First-principles data

With r²SCAN, we obtain for orthorhombic CdZnGeO<sub>4</sub> (I2<sub>1</sub>2<sub>1</sub>2<sub>1</sub>) a unit-cell parameter a of 6.927 angstrom, a b of 7.023 angstrom and a lattice constant c of 7.583 angstrom.

Calculations on the Hg<sub>Ag</sub> defect (site 2 of 2) in tetragonal Ag<sub>3</sub>CuZn<sub>12</sub> (P4/mmm) (8.33% Hg-doped) with r²SCAN yield a unit-cell parameter a of 3.867 angstrom, a lattice constant c of 15.48 angstrom, a mean dopant–neighbour distance over the 12 closest atoms of 2.807 angstrom and a change in average atomic volume of 0.635 %.

Calculations on the Au<sub>Ga</sub> defect in delafossite CuGaO<sub>2</sub> (7.69% Au-doped) with HSE06 yield a unit-cell parameter a of 3.006 angstrom, a lattice constant c of 17.15 angstrom, a mean dopant–neighbour distance over the 6 closest atoms of 2.168 angstrom and a change in average atomic volume of 1.854 %.

With r²SCAN+D3(BJ), we obtain for Se substituting for Br in ScIBr (P21/m) (1 in 8) a unit-cell parameter a of 6.745 angstrom, a b of 3.900 angstrom, a lattice constant c of 6.836 angstrom, a mean dopant–neighbour distance over the 3 closest atoms of 2.609 angstrom and a change in average atomic volume of 0.293 %.

Calculations on hexagonal Y<sub>3</sub>Sc<sub>2</sub>Sb<sub>3</sub> (P6<sub>3</sub>/mcm) with r²SCAN yield a unit-cell parameter a of 8.778 angstrom and a lattice constant c of 6.133 angstrom.

When CeAgAs2 (P4/nmm) is measured, a = 4.085, c = 10.482 Å (Guinier powder XRD). With PBEsol, we obtain for CeAgAs2 (P4/nmm) a unit-cell parameter a of 4.034 angstrom and a lattice constant c of 9.972 angstrom.

Calculations on Ga substituting for Zn in Mg2CdZnO4 (P-4m2) (1 in 8) with r²SCAN yield a unit-cell parameter a of 3.305 angstrom, a lattice constant c of 9.406 angstrom, a mean dopant–neighbour distance over the 4 closest atoms of 1.876 angstrom and a change in average atomic volume of 0.247 %.

With r²SCAN, we obtain for Ga substituting for Co (site 2 of 2) in Co3B2O6 (Pnnm) (1 in 12) (remark: not the ground state) a unit-cell parameter a of 4.511 angstrom, a b of 5.455 angstrom, a lattice constant c of 8.376 angstrom, a mean dopant–neighbour distance over the 6 closest atoms of 2.013 angstrom and a change in average atomic volume of -0.397 %.

With r²SCAN, we obtain for Sb substituting for Se (5-fold site) in In4Se3S2 (C2/m) (11.1% Sb) a unit-cell parameter a of 13.48 angstrom, a b of 3.967 angstrom, a lattice constant c of 9.969 angstrom, a mean dopant–neighbour distance over the 5 closest atoms of 2.910 angstrom and a change in average atomic volume of 1.403 %.

Calculations on the I<sub>Se</sub> defect in tetragonal NpSbSe (P4/nmm) (1 of 8 replaced) with PBEsol yield a unit-cell parameter a of 4.132 angstrom, a lattice constant c of 8.511 angstrom, a mean dopant–neighbour distance over the 5 closest atoms of 3.073 angstrom and a change in average atomic volume of 2.208 %.

Calculations on the Pd<sub>Au</sub> defect (next to 7 Au and 3 In) in trigonal Au<sub>7</sub>In<sub>3</sub> (P-3c1) (1 of 42 replaced) with r²SCAN yield a unit-cell parameter a of 12.41 angstrom, a lattice constant c of 8.608 angstrom, a mean dopant–neighbour distance over the 10 closest atoms of 2.877 angstrom and a change in average atomic volume of -0.230 %.

Calculations on the Li<sub>Zn</sub> defect in orthorhombic Y<sub>2</sub>ZnAl (Amm2) (1 of 6 replaced) with r²SCAN yield a unit-cell parameter a of 4.453 angstrom, a b of 3.796 angstrom, a lattice constant c of 11.51 angstrom, a mean dopant–neighbour distance over the 2 closest atoms of 2.751 angstrom and a change in average atomic volume of 0.783 %.

Calculations on the Sr<sub>K</sub> defect (14-fold site) in monoclinic K<sub>3</sub>Sb<sub>2</sub> (C2/c) (1 of 18 replaced) with r²SCAN yield a unit-cell parameter a of 9.165 angstrom, a b of 9.566 angstrom, a lattice constant c of 9.168 angstrom, a mean dopant–neighbour distance over the 14 closest atoms of 3.965 angstrom and a change in average atomic volume of -1.454 %.

Calculations on Ga substituting for Pd in PdSnSe3 (C2/m) (1 in 6) with r²SCAN+rVV10 yield a unit-cell parameter a of 15.06 angstrom, a b of 3.751 angstrom, a lattice constant c of 9.660 angstrom, a mean dopant–neighbour distance over the 4 closest atoms of 2.682 angstrom and a change in average atomic volume of -0.709 %.

Calculations on tetragonal CaTi<sub>2</sub>Ir<sub>2</sub> (I4/mmm) with r²SCAN yield a unit-cell parameter a of 4.227 angstrom and a lattice constant c of 10.85 angstrom.

With PBEsol, we obtain for the Pt<sub>Ni</sub> defect in tetragonal Fe<sub>2</sub>NiGa (P4/mmm) (12.5% Pt-doped) a unit-cell parameter a of 3.505 angstrom, a lattice constant c of 3.796 angstrom, a mean dopant–neighbour distance over the 12 closest atoms of 2.602 angstrom and a change in average atomic volume of 1.827 %.